Crystal & Space group & System & Method & Computed band gap [eV] & experiment \\
\hline
sphalerite-type cadmium telluride & - & (111)-plane biaxial strain: +0.75% & LDA & 0.56 & unstrained CdTe (F-43m): band gap = 1.44 eV \\
fluorite-type PtAl2 & Fm-3m & +1.5% biaxial strain in the (110) plane & r2SCAN & 0.00 & unstrained PtAl2 (Fm-3m): band gap = 0 eV (a metal, no gap) \\